Task: estimate the DFT (r2SCAN) result for Ta$_2$NbC$_3$ [#194].
Answer: formation enthalpy -0.67 eV per atom

Task: estimate the DFT (r2SCAN) result for Zr$_{15}$C$_{13}$O$_4$ [#164].
Answer: formation enthalpy -1.45 eV per atom

Task: estimate the r²SCAN+rVV10 result for BiB$_3$S$_6$ [#205].
Answer: formation enthalpy -0.46 eV per atom

Task: estimate the hybrid DFT (HSE06) result for CdB2O4 [Pccn].
Answer: formation enthalpy -2.16 eV per atom

Task: estimate the DFT (r2SCAN) result for Y$_8$Al$_3$AsO$_{19}$ [#4].
Answer: formation enthalpy -3.49 eV per atom

Task: estimate the DFT (r2SCAN) result for Ag2HfO3 [P31m].
Answer: formation enthalpy -1.92 eV per atom

Q: What does DFT (r2SCAN) give for NiPt [#141]?
A: The formation enthalpy is -0.09 eV per atom.
Experimentally, NiPt (P4/mmm) has a formation enthalpy of -19 kJ/mol (298 K, calorimetry).

Task: estimate the DFT (r2SCAN) result for Ti$_3$Ta$_{18}$Nb$_3$Hg$_5$Cd [#8].
Answer: formation enthalpy 0.02 eV per atom